formula & space group & system & expt. & functional & computed direct gap E$_g$,dir [eV] \\
\hline
lithium nitrate & R-3c & +0.5% [11-20] uniaxial strain & - & PBEsol & 3.382 \\
tetragonal BaCaTi2O6 & P4/mmm, No. 123 & at 8 GPa & - & r2SCAN & 2.561 \\
La2ScAlO6 & P4/mmm & at 10 GPa & - & HSE03 & 4.215 \\
tetragonal TiSnSr$_2$O$_6$ & P4/mmm, tetragonal & - & - & PBE & 2.397 \\
rhombohedral TiCdPAs & R3m, rhombohedral & - & - & HSE06 & 1.794 \\
trigonal AlInYN$_3$ & P3m1, trigonal & - & - & optB88-vdW & 1.867 \\
HfSSe & P2/m & - & - & optB88-vdW & 0.837 \\
monoclinic AgH$_4$GaO$_4$ & P2/m, monoclinic & 1 GPa & - & HSE06@PBE & 2.847 \\
monoclinic ZrI$_4$ (zirconium(IV) iodide) & C2/c, monoclinic & -0.75% isotropic strain within the (001) plane & - & PBE0@PBE & 3.537 \\
ZnCl$_2$ (zinc(II) chloride) & - & 2D form & - & HSEsol & 6.194 \\
h-BN & P63/mmc & +2% uniaxial strain along [1-100] & BN (hexagonal (h-BN), P63/mmc): smallest direct gap 6.45 eV (film, doped, 300 K, photocurrent excitation spectroscopy) & HSE06@PBE & 4.760 \\
SnGe3Br8 & P-6m2 & -4.5% biaxial strain in the (0001) plane, other dimensions held & - & HSE06@PBE & 2.541 \\
Li3SrGaTe4 & P-43m & - & - & GW (G0W0@PBE) & 1.833 \\
TlI (thallium monoiodide) & - & 2D form, +4.5% in-plane biaxial strain & - & PBE+SOC & 2.647 \\
rhombohedral GaF$_3$ (gallium(III) fluoride) & R$\bar{3}$c, rhombohedral & - & band gap 9.8 eV & GW (G0W0@PBE) & 8.468 \\
ordered Sn$_{0.75}$Ge$_{0.25}$S$_2$ & - & 2D form & - & PW91 & 1.246 \\